DFT results

Crystal	Space group	System	Functional	Remark	Result	expt.
Zr8Zn4InGa3	Immm	-4.5% biaxial strain in the (010) plane, other dimensions held	PET-OMAD-S (machine-learned potential)	-	E_strain 55.68 meV per atom; average in-plane stress (tensile positive) -11.99 GPa	-
TaAs	Cmcm	-	r2SCAN+SOC	-	cell volume per atom 17.0 Å^3/atom	-
Al3PAs2	P-3m1	-	WC	-	density of states within about 0.2 eV of the Fermi energy 0.366 states/eV per atom	-
Cd2Mg6S5Te3	P3m1, trigonal	-	HSE	-	computed direct band gap 1.374 eV	-
Ti3CrAl2C2	P3m1	-	WC	doubtful: the average over energy may be far from the value at the Fermi level itself, and can even change the other way	density of states within about 0.2 eV of the Fermi energy 0.442 states/eV per atom	-
epsilon-Bi2O3	Pccn, orthorhombic	uniaxial [100] strain of -1%	r²SCAN	-	distance from Bi to its farthest first-shell neighbor 2.562 Å	-
MnCu5As	P4/mmm, tetragonal	pressurized to 20 GPa	DFT-LDA	-	density of states within about 0.2 eV of the Fermi energy 0.571 states/eV per atom; spin polarization around the Fermi energy -34.02 %; maximum atom-resolved spin moment 3.214 μB	-
Pd6Si	P4/mmm, tetragonal	pressurized to 2 GPa	PET-OMat-S (machine-learned potential)	-	cell volume per atom 15.2 Å^3/atom	-
Ti2ZrMoSe8	C2/m, monoclinic	ε_biax = +1.5% in the (100) plane	PBEsol+DMFT	-	largest screened d-shell local moment in the paramagnetic phase 1.384 μB; largest instantaneous d-shell moment m_inst 2.191 μB	-
Sr2ZnH6	P-3m1, trigonal	-	mBEEF	-	cell volume per atom 12.0 Å^3/atom	-
MoReTe4	P21/m, monoclinic	-	rev-vdW-DF2	-	E_f -0.09 eV atom⁻¹	-
ZrSnS4	P-4m2	-2% uniaxial strain along [001]	GGA-PBEsol	-	computed energy band gap 0.87 eV	-
ZrTaNbMoS8	Cm, monoclinic	-	optB88-vdW	-	computed energy band gap 0.00 eV	-
VFe3	I4/mmm, tetragonal	-	MACE-MPA-0 (machine-learned potential)	-	cell volume per atom 11.6 Å^3/atom	-
LiH3N3C3O3Cl	R3m	-	MACE-MPA-0 (machine-learned potential)	-	cell volume per atom 12.1 Å^3/atom	volume 11.57 Å³/atom (298 K, diffraction)
KNbSe2	P63/mmc	-	HSE	-	computed direct band gap 1.422 eV	-